{"compound": "Ge2Y2Te5", "space_group": "No. 164", "system": "+1.5% biaxial strain in the (0001) plane", "method": "HSE06@PBE", "theoretical smallest direct gap [eV]": 1.304}
{"compound": "LuH3O3", "space_group": "No. 173", "system": "+3% biaxial strain in the (11-20) plane", "method": "HSE06@PBE", "theoretical smallest direct gap [eV]": 5.642}
{"compound": "TiO2", "space_group": "No. 227", "system": "+0.75% biaxial strain in the (001) plane", "method": "DFT (LDA)", "theoretical smallest direct gap [eV]": 3.268, "experimental value": "unstrained TiO2 (anatase, I41/amd): smallest direct gap 3.98 eV (experiment quoted from earlier work)"}
{"compound": "ordered Cd0.5Zn0.5Ga2O4", "space_group": "No. 216", "method": "PBE0@PBE", "theoretical smallest direct gap [eV]": 4.361}
{"compound": "ordered GaTe0.75Se0.25", "space_group": "No. 156", "system": "+0.75% biaxial strain in the (0001) plane", "method": "HSE06@PBE", "theoretical smallest direct gap [eV]": 0.496}
{"compound": "Cd2HgSTe2", "space_group": "No. 44", "system": "+1.6% uniaxial strain along [001], other dimensions held", "method": "DFT-HSE06", "theoretical smallest direct gap [eV]": 0.591}
{"compound": "ordered Sn1.5Ge0.5SiN4", "space_group": "No. 6", "system": "-1% uniaxial strain along [001]", "method": "PBEsol+D3", "theoretical smallest direct gap [eV]": 1.096}
{"compound": "ordered In0.5Ga0.5N", "space_group": "No. 122", "method": "LAK", "theoretical smallest direct gap [eV]": 1.116, "experimental value": "In0.5Ga0.5N (alloy, wurtzite, P63mc): band gap 1.75 eV (film, 295 K, optical absorption)"}
{"compound": "Mg4S2SeTe", "space_group": "P3m1", "method": "DFT-HSE06", "theoretical smallest direct gap [eV]": 2.309}
{"compound": "W2MoSi6", "space_group": "No. 21", "method": "DFT-HSE06", "theoretical smallest direct gap [eV]": 1.044}
{"compound": "ordered NaBiS1.5Se0.5", "space_group": "No. 44", "system": "-2.4% uniaxial strain along [010]", "method": "HSE06@PBE", "theoretical smallest direct gap [eV]": 1.082}
{"compound": "LaLuSe3", "space_group": "P21/m", "method": "DFT-r2SCAN", "theoretical smallest direct gap [eV]": 1.823}
{"compound": "SrF2", "space_group": "P42/mnm", "method": "HSE06@PBE", "theoretical smallest direct gap [eV]": 8.383}
{"compound": "Nb2O5", "space_group": "No. 55", "system": "at 10 GPa", "method": "HSE06@PBE", "theoretical smallest direct gap [eV]": 3.695, "experimental value": "Nb2O5 (orthorhombic T-phase, Pbam) at ambient pressure: band gap 3.42 eV (powder, UV-vis spectroscopy)"}
{"compound": "Ge3SiO8", "space_group": "R-3", "method": "HSE06@PBE", "theoretical smallest direct gap [eV]": 3.367}
{"compound": "ordered NaBr0.75Cl0.25", "space_group": "No. 221", "system": "+1% biaxial strain in the (001) plane", "method": "HSE06@PBE", "theoretical smallest direct gap [eV]": 5.501}
{"compound": "ordered CdS0.5Te0.5", "space_group": "No. 156", "system": "+4.5% biaxial strain in the (0001) plane", "method": "B3LYP", "theoretical smallest direct gap [eV]": 1.358}
{"compound": "zinc-blende CdTe", "space_group": "F-43m", "system": "+2.4% biaxial strain in the (001) plane", "method": "B3LYP", "theoretical smallest direct gap [eV]": 1.357, "experimental value": "unstrained CdTe (sphalerite, F-43m): band gap 1.5 eV (at Γ)"}
{"compound": "ordered Mg0.5Zn0.5SnO3", "space_group": "No. 146", "method": "PBE+D3", "theoretical smallest direct gap [eV]": 1.776}
{"compound": "AlInN2", "space_group": "R-3m", "method": "DFT-PBE", "theoretical smallest direct gap [eV]": 2.311, "experimental value": "Al0.5In0.5N (alloy, wurtzite, P63mc): optical gap 2.56 eV (film, sputtered on sapphire, degenerate n-type 10^20-10^21 cm-3, Burstein-Moss shifted)"}
{"compound": "Ba3In2O3Se3", "space_group": "No. 44", "system": "on the lattice of Ba3In2O3S3", "method": "PBEsol0", "theoretical smallest direct gap [eV]": 1.974}
{"compound": "GeSiO4", "space_group": "Cc", "system": "+2% biaxial strain in the (100) plane, other dimensions held", "method": "DFT-PBEsol", "theoretical smallest direct gap [eV]": 4.315}
{"compound": "CsCl-type CsAu", "space_group": "Pm-3m", "system": "-1.2% uniaxial strain along [001]", "method": "HSE06@PBE", "theoretical smallest direct gap [eV]": 1.946}
{"compound": "Sc2InAl2N5", "space_group": "R-3m", "method": "DFT (LDA)", "theoretical smallest direct gap [eV]": 1.611}